DFT results

La2GaTe (R-3m) by r²SCAN => elastic constant C<sub>13</sub> 42.24 GPa, elastic constant C<sub>33</sub> 86.54 GPa, elastic constant C<sub>44</sub> 42.34 GPa, Voigt-Reuss-Hill Poisson ratio ν<sub>VRH</sub> 0.314, longitudinal acoustic velocity (polycrystalline average) 3.691 km/s, transverse wave speed c<sub>T</sub> in a polycrystalline solid 1.923 km/s
C<sub>4</sub>H<sub>5</sub>BrN<sub>2</sub>O (P-1) by PET-MAD-S 1.6+D3(BJ) (machine-learned potential) => volume per atom 10.8 A^3/atom [measured: volume = 11.53 Å³/atom (293 K, diffraction)]
SnIn<sub>4</sub>Te<sub>4</sub> (Pa-3) by r2SCAN+D3(BJ)-ATM => wavenumber of the lowest-lying optical phonon at the Brillouin zone centre (negative if imaginary) 27.72 cm-1
PbMgSe2 (P4/mmm) by MACE-MPA-0 (machine-learned potential) => wavenumber of the lowest-lying optical phonon at the Brillouin zone centre (negative if imaginary) -118.5 cm-1
InAg<sub>4</sub>Sc<sub>5</sub> (P4/mmm), biaxial ε<sub>∥</sub> = +2.25%, (001) plane by WC => near-Fermi-level density of states (DOS, window half-width ≈ 0.2 eV) 0.928 states/eV per atom
WCd<sub>2</sub>MgN<sub>4</sub> (I-42m), in the unit cell of MgZn<sub>2</sub>WN<sub>4</sub> by r²SCAN => mean NN distance 1.926 Å, mean distance d<sub>avg</sub> of the 4 nearest atoms from the Cd site 2.116 Å
Mg2PbGeO4 (Cm) by DFT-LDA (remark: doubtful) => directionally averaged hole effective mass (harmonic mean) 2.574 m₀
ScNiGa5 (P4/mmm) by SevenNet-0 (machine-learned potential) => formation energy from the elements -0.46 eV/atom